First-principles data

Bi2O2Se (I4/mmm, tetragonal) / PBEsol / formation enthalpy -1.1 eV per atom; vs expt.: formation enthalpy = -437.7 kJ/mol (298 K, temperature dependence of measured decomposition pressure)
AsGa, isolated sheet / PBE (remark: doubtful) / electron work function 5.2 eV
TlGaSeTe (P-6m2) / LDA / atomic volume 29 Å3/atom
MoN2Ta (Pnnm, orthorhombic) / PET-MAD-S 1.6 (machine-learned potential) / VRH shear modulus G 175.4 GPa / VRH Young's modulus 434.9 GPa / ν_VRH 0.239 / longitudinal sound velocity vl (polycrystalline) 6.491 km/s / speed of sound (shear waves, polycrystal) 3.800 km/s / elastic-constant Debye temperature TD 574.4 K
MnO8SnTa2 (C2/m, monoclinic), FM spin arrangement / LDA+U / magnetic moment per atom 0.4 μB per atom
Ba2O6SnTi (P4/mmm, tetragonal) / vdW-DF-cx (remark: doubtful: it includes the strain energy of another functional's geometry) / formation enthalpy -3.0 eV per atom
ordered Zr0.5Ti0.5S2 (R-3m, rhombohedral) / r²SCAN / electronic density of states near the Fermi level (within about 0.2 eV) 0.361 states/eV per atom
GeSi3O8 (P2/m), on the lattice of SnSi3O8 / r²SCAN / electron effective mass m* 0.40 m_e
rutile O2W (P42/mnm, tetragonal) / LDA / electronic density of states near the Fermi level (within about 0.2 eV) 0.301 states/eV per atom
B4N3Sb (Cm) / r²SCAN / ρ 3.941 g/cc / average nearest-neighbour interatomic distance 1.574 Å / unit-cell parameter a 9.403 Å / b 2.624 Å / c lattice constant 7.588 Å / conventional unit cell angle β 111.3 deg
ordered Cd0.6Hg0.2Zn0.2Se (Cc, monoclinic) / HSE06 (remark: doubtful: it includes the strain energy of another functional's geometry) / total energy with respect to the Cm configuration with 33% unlike-atom pairs -3.223 meV/atom
anti-NiAs-type NNb / r²SCAN / atomic volume 11 Å3/atom; vs expt.: volume = 10.55 Å³/atom (diffraction)
ordered Sr0.5Ca0.5NbO3 (P4/mmm, tetragonal) / PBEsol / unit-cell parameter a 4.001 Å / c lattice constant 8.000 Å / ρ 5.309 g/cc / average nearest-neighbour interatomic distance 2.160 Å
KMnP (P4/nmm), +1.5% biaxial strain in the (001) plane / PBE (remark: not the ground state) / relative change in the (001) interplanar spacing -0.967 %
HMoTi (Cm, monoclinic), -0.8% (100) biaxial strain / PBE / electronic density of states near the Fermi level (within about 0.2 eV) 0.745 states/eV per atom / Fermi velocity averaged over the Fermi surface 3.434 10⁵ m/s / strain energy Es 1.565 meV/atom / ⟨σ∥⟩ (tension positive) -2.184 GPa
NTaV (P4/nmm, tetragonal) / PBEsol / ρ 11.96 g/cc / average nearest-neighbour interatomic distance 2.108 Å / unit-cell parameter a 3.044 Å / c lattice constant 7.366 Å / average distance from the V site to its first coordination shell 2.076 Å
Nb2O5 (Pmmn, orthorhombic), -2% [001] uniaxial strain / HSE06@PBE / theoretical bandgap energy 3.9 eV; vs expt.: Nb2O5 (phase not stated): band gap = 3.4 eV (n-type)
GaAlS3 (Cm) / MACE-MPA-0 (machine-learned potential) / atomic volume 20 Å3/atom
ordered Sc0.75Al0.25N (Cmmm, orthorhombic), uniaxial ε_[001] = +2%, ε⊥ = 0 / LDA / average nearest-neighbour interatomic distance 2.164 Å / shortest Sc–neighbor distance in the first coordination shell 2.185 Å / first-shell Sc bond distance (max.) 2.243 Å
MnPS3 (C2/m, monoclinic) / rev-vdW-DF2 (remark: not the ground state) / atomic volume 20 Å3/atom
ordered Hf0.5Zr0.5O2 (Cmmm, orthorhombic), +1.5% (001) biaxial strain / PBEsol / static dielectric constant ε0 33; vs expt.: Hf0.5Zr0.5O2 (alloy, Pca21): static permittivity = 36 (10 nm film, 1 kHz, zero bias, oxygen-rich (10 s ozone dose), ferroelectric, small-signal capacitance)
Hf2O6RbY (P4/mmm, tetragonal) / MACE-MPA-0 (machine-learned potential) / incompressibility 166 GPa
CoMoPtTi (F-43m, cubic) / PBE (remark: not the ground state) / formation enthalpy -0.2 eV per atom
AlGaO3 (R32, rhombohedral), -2.4% (11-20) biaxial strain / MACE-MPA-0 (machine-learned potential) / atomic volume 9 Å3/atom